Mg2MnCrO6 [R3] | r2SCAN+U | formation energy: -2.36 eV per atom
lithium dititanate [P4/nmm, no. 129] | HSE06 | formation energy: -2.87 eV per atom
infinite-layer SrCuO2 [P4/mmm, no. 123] | r2SCAN+rVV10 | mean atomic volume: 13.0 Å3/atom
Mo3PoTe5 [P31m, no. 157] | r2SCAN+D4 | total magnetic moment per atom: 0.00 μB/atom
HgAlCrS4 [Imma, no. 74] | r2SCAN | calculated density: 4.95 g cm⁻³ | energy relative to competing phases: 6 meV per atom | cohesive energy of the solid: 3.68 eV per atom
molybdenum mononitride [P63/mmc, no. 194] | PBEsol | total magnetic moment per atom: 0.00 μB/atom
RbBaAgC4 [I4mm, no. 107] | r2SCAN | high-frequency dielectric constant ε_∞ (r2SCAN): 3.25
Cs3NaPb8O18 [P2/m, no. 10] | r2SCAN+rVV10 | calculated density: 6.71 g cm⁻³ | energy relative to competing phases: 53 meV per atom | cohesive energy of the solid: 3.82 eV per atom
Na5Ti2Cl12 [P-3, no. 147] | r2SCAN+rVV10 (remark: the magnetic order is undecided) | total magnetic moment per atom: 0.00 μB/atom
CsAl2F6 [R-3m] | r2SCAN | calculated density: 3.66 g cm⁻³ | energy relative to competing phases: 158 meV per atom | cohesive energy of the solid: 4.88 eV per atom
potassium diiodoaurate [Pnma, no. 62] | r2SCAN+rVV10 | total magnetic moment per atom: 0.00 μB/atom
alpha-AgF2 [Pbca] | r2SCAN | calculated density: 5.79 g cm⁻³ | cohesive energy of the solid: 2.87 eV per atom [observed: density = 5.942 g/cm³ (293 K)]
CaZn [Cmcm, no. 63] | PBE | total magnetic moment per atom: 0.00 μB/atom
Li6NiN3 [Cm, no. 8] | r2SCAN | calculated band-gap energy: 0.54 eV
NiCoO2F [P-1, no. 2] | r2SCAN+rVV10 | total magnetic moment per atom: 0.00 μB/atom
strontium cyanate [P1, no. 1] | a learned potential, which relaxed it where DFT didn't | relaxed volume (MLIP only): 12.40 Å3/atom | MLFF formation energy at the MLFF-optimized geometry: -1.220 eV per atom | energy above the hull after geometry optimization with a machine-learning force field alone: 182 meV per atom
aluminium phosphate [P-421c, no. 114] | r2SCAN | calculated density: 1.66 g cm⁻³ | energy relative to competing phases: 34 meV per atom | cohesive energy of the solid: 5.88 eV per atom [observed: AlPO4 (berlinite, P3121): density = 2.57 g/cm³]
manganese ferrite [Pmn21, no. 31] | r2SCAN+U | largest atomic magnetic moment: 3.97 μB | spontaneous magnetization: 0.00 T | energy gain of the FM state over the most stable alternative spin configuration: -269 meV per magnetic atom [observed: MnFe2O4 (spinel, Fd-3m): ordered moment = 4.6 μB (for Mn, 4.2 K, tetrahedral A-site average, about 81% Mn, rest Fe, neutron diffraction), saturation magnetisation = 0.503 T (298 K)]
KSmPdO3 [C2/m] | PBE (remark: 4f moments left out) | total magnetic moment per atom: 0.00 μB/atom
BTO [P63mc, no. 186] | r2SCAN | mean atomic volume: 13.3 Å3/atom [observed: BaTiO3 (R3m): volume = 12.84 Å³/atom (diffraction)]
LiGdF4 [I41/a] | PBE | total magnetic moment per atom: 0.00 μB/atom
AgCoF8 [C2/m, no. 12] | r2SCAN+U | calculated density: 4.10 g cm⁻³ | energy relative to competing phases: 31 meV per atom
hafnium tetrafluoride [Pnma, no. 62] | PBE | total magnetic moment per atom: 0.00 μB/atom
ScNiGeH [P4/nmm, no. 129] | r2SCAN | formation energy: -0.66 eV per atom